DFT results

* ilmenite nickel titanium oxide (R-3), structure from r2SCAN with a Hubbard U correction: G0W0@r²SCAN+U computed bandgap energy 4.31 eV
* ZrGeTe4 (Cmc2_1): HSE06 computed bandgap energy 0.95 eV; vs expt.: optical gap = 0.5 eV (roughly, an indirect gap, at room temperature, from a Tauc plot, on bulk flakes)
* chalcopyrite zinc tin diphosphide (I-42d): AM05 computed bandgap energy 0.86 eV; vs expt.: band gap = 1.66 eV
* thallous telluride (C2/c): MS2 computed bandgap energy 0.33 eV
* CsInCl3 (I4/m): B3LYP computed bandgap energy 3.29 eV; vs expt.: optical gap = 3.0 eV (charge-ordered distorted double perovskite, 300 K, optical absorbance)
* Ba2ZnV2O8 (P2_1/c): rev-vdW-DF2 computed bandgap energy 3.42 eV
* α-Cs3Sb2Cl9 (P321), on the r2SCAN+rVV10 structure: GLLB-SC computed bandgap energy 3.51 eV; vs expt.: optical gap = 2.96 eV (powder, diffuse reflectance)
* iridium disulphide (Pnma): LAK computed bandgap energy 0.78 eV; vs expt.: optical gap = 0.9 eV (300 K, direct)